DFT results

| Crystal | Space group | Case | Method | Remark | Result | experimental value |
|---|---|---|---|---|---|---|
| Pd | Fm-3m | (111) surface, 20.5 Å film | r²SCAN | - | surface energy per unit area 1.47 J m⁻² | Pd (fcc, Fm-3m): mean surface energy 2.1 J/m² |
| Co-Fe compound CoFe | - | (110) thin film, t ≈ 10 Å, outermost Fe atoms replaced with Pt | GGA-PBE | - | DOS within ~0.2 eV of EF 0.876 states/eV per atom; spin polarisation in the vicinity of the Fermi level -62.12 %; largest local magnetic moment (spin contribution) 2.783 Bohr magnetons | - |
| MgSnO3 | C2/m | (001) surface, 18.1 Å film | GGA-PBEsol | - | mean nearest-neighbour distance 1.965 Å; film thickness (nucleus to nucleus) 16.63 Å; shortest interatomic distance 1.899 Å | - |
| Ba2Bi2O2Se3 | C2/m, monoclinic | P_Se (6-fold site), 1 out of 9 | GGA-PBE | doubtful: it includes the strain energy of another functional's geometry | substitution energy E_sub 2.40 eV | - |
| Ru-Ir compound RuIr | R-3m, rhombohedral | (11-20) slab, 4.1 Å thick film | revPBE | doubtful: it includes the strain energy of another functional's geometry | surface energy per unit area 2.65 J m⁻² | - |
| (1 1 0)-oriented zinc-blende aluminium arsenide surface | - | 10.1 Å thick film | r²SCAN | - | ionization energy 5.62 eV | AlAs (F-43m): ionisation energy 6 eV |
| strontium palladium oxide (Sr2PdO3) | Immm, orthorhombic | - | r²SCAN | - | computed Eg 0.50 eV | - |
| Pt4GeSi3 | P2_1/m, monoclinic | Ag_Pt (next to 2 Ge, 4 Pt and 4 Si), 6.25% Ag doping | r²SCAN | - | a 8.277 Å; b 3.634 Å; length of lattice vector c 8.292 Å; avg. dopant–NN distance (10 neighbors) 2.746 Å; atomic volume change ΔΩ/Ω0 0.749 % | - |
| YPtSb | F-43m | - | HSE | - | computed largest gap near EF 0.692 eV; computed energy separation between the highest filled and lowest empty states 0.692 eV | band gap 0.16 eV (high-temperature resistivity) |
| MgB2TiO6 | R-3, rhombohedral | neutral V_B, supercell of 40 atoms | PBE0 | - | computed largest gap near EF 2.370 eV; computed energy separation between the highest filled and lowest empty states 2.032 eV; total magnetization of the cell 3 Bohr magnetons; largest local magnetic moment (spin contribution) 0.657 Bohr magnetons | - |
| AlN (aluminium nitride) | - | (110) thin film, t ≈ 11 Å, outermost Al atoms replaced with B | GGA-PBEsol | - | electron affinity (EA) 5.28 eV | - |
| hafnium scandium nitride (Hf3ScN4) | Pm-3m, cubic | - | GGA-PBE | - | computed Eg 0.00 eV | - |